DFT results

According to r2SCAN+rVV10, a (310)-oriented surface of Sb3Te2S2 (C2/m) has a work function of 4.34 eV.

At the r2SCAN+rVV10 level, Cu2MgSiSe4 (I-4) shows a calculated least direct gap of 1.35 eV.

According to r²SCAN, ScZn2Ge2 (P-3m1) has a density of 5.74 g/cm³, an energy above competing phases of 41 meV/atom, a cohesive energy of 3.28 eV/atom and a states at Fermi level of 0.31 per eV per atom.

At the a hybrid's calculation of manganese's light (HSE06 ΔSCF on r2SCAN+U's structure, scaled to measurement) level, orthorhombic perovskite CsCaI3 shows an energy of Mn²⁺'s emission of 1.999 eV.

According to HSE06, Ca2ZnTeS2 (Cmc2_1) has a magnetic moment of 0.00 μB per atom.

At the HSE06 level, defect chalcopyrite ZnIn2Te4 shows a calculated least direct gap of 1.69 eV and a calculated band gap with spin-orbit coupling of 1.38 eV. When ZnIn2Te4 (I-4) is measured, the smallest direct gap is 1.87 eV (reflectivity) and the band gap is 1.4 eV (roughly, a direct gap, at an unstated temperature, by optical absorption).

At the r²SCAN level, Pd4Ag5 (I4/mmm) shows a shear modulus of 44 GPa and a Young's modulus of 118 GPa.

At the r²SCAN level, PdZr23N12 (Pmm2) (spin polarization neglected) shows a formation energy of -1.31 eV per atom.